Computed values

At the PBEsol level, BaLaIr2Ge6 in Amm2, #38 (remark: without LO-TO splitting) shows a highest optical phonon frequency at Γ of 261 1/cm.
At the MACE-MPA-0 (machine-learned potential) level, La2AgCu in Amm2, #38 shows a min. optical phonon freq. at Γ (imag. as negative) of 62.23 1/cm.
According to PET-OMat-S (machine-learned potential), CaCu2Ag2 in I4/mmm, #139 has a min. optical phonon freq. at Γ (imag. as negative) of 94.57 1/cm.
At the PBEsol level, Cu2SnTe3 in Imm2, #44 (under biaxial strain of +0.8% in the (001) plane) shows an atomic volume of 28.1 Å³/atom.
According to rVV10, boron monoselenide in R-3m, #166 (remark: without LO-TO splitting) has a highest optical phonon frequency at Γ of 1014 1/cm.
According to MS0, CaPdAlSi2 in I-4m2 has a ΔE_f of -0.58 eV per atom.
According to SOGGA, ZrNb2C2 in Immm, #71 has an atomic volume of 13.7 Å³/atom.
According to r2SCAN, LuZnAsO in R-3m has a ΔE_f of -1.96 eV per atom.
At the HSE06 level, Rh2Sn3Pb in Fmm2, #42 shows a D(E) averaged from about 0.2 eV below to about 0.2 eV above E_F of 0.317 states/eV per atom.
At the HSE12 level, MgHg2TeSSe in P2_1, #4 shows a calculated E_gap of 1.56 eV.
At the LDA level, carbon in Fd-3m, #227 (under biaxial strain of -2.4% in the (110) plane) shows an atomic volume of 5.3 Å³/atom. Measurements on unstrained C (Fd-3m) find a volume of 5.67 Å³/atom (303 K, diffraction).
At the rSCAN level, InAsO3 in R3m (remark: doubtful: it includes the strain energy of another functional's geometry) shows a ΔE_f of -1.51 eV per atom.
According to LDA (VWN), NbRuSi in P-6m2, #187 (under biaxial strain of +1% in the (10-10) plane) has a D(E) averaged from about 0.2 eV below to about 0.2 eV above E_F of 0.540 states/eV per atom and an average Fermi velocity of 5.209 10⁵ m/s.
According to Stillinger-Weber (force field), ZnCdSe2 in P3m1 (4 + 4 superlattice) has an atomic volume of 25.1 Å³/atom.
According to PET-OMat-S (machine-learned potential), Ru3Zn in P-6m2, #187 (under biaxial strain of +1% in the (10-10) plane) has a min. optical phonon freq. at Γ (imag. as negative) of 85.79 1/cm.
According to r2SCAN+rVV10, Sc4As3Se in Cmmm, #65 (constrained to the Sc4As3S lattice) has a D(E) averaged from about 0.2 eV below to about 0.2 eV above E_F of 0.225 states/eV per atom.
At the PBEsol level, Ga2Al2AsSb3 in R3m, #160 (remark: without LO-TO splitting) shows a highest optical phonon frequency at Γ of 351 1/cm.
According to HSE06, IrNi in Pm-3m, #221 (remark: doubtful: a missing or small moment may come from starting with too little spin, or none; without LO-TO splitting) has a highest optical phonon frequency at Γ of 260 1/cm.
At the r2SCAN level, NaHS in P21/m shows a static dielectric constant ε_0 of 7.3.
According to r2SCAN, NaBZrO4 in I-4 has a min. optical phonon freq. at Γ (imag. as negative) of 119.4 1/cm.
According to MACE-MPA-0 (machine-learned potential), Na2LaO6I in R-3, #148 has an atomic volume of 14.2 Å³/atom.
At the LDA level, Cs2SnGeF2Br4 in Pm, #6 shows an atomic volume of 27.6 Å³/atom.
At the r2SCAN level, CsBrF2 in R-3m, #166 ((0001) biaxial strain, ε_∥ = +1.5%, ε_⊥ = 0) shows an average distance from each atom to its closest neighbor of 2.246 Å, a minimum distance from Br to its nearest neighbors of 1.970 Å and a longest Br bond length in the first coordination shell of 1.970 Å.
At the PBEsol level, CaPdAgGa in R3m, #160 shows a D(E) averaged from about 0.2 eV below to about 0.2 eV above E_F of 0.485 states/eV per atom, an average Fermi velocity of 7.202 10⁵ m/s, a G_VRH of 24.98 GPa, a Young's modulus (Voigt–Reuss–Hill average) of 65.30 GPa, a C11 of 131.1 GPa and a C12 of 71.46 GPa.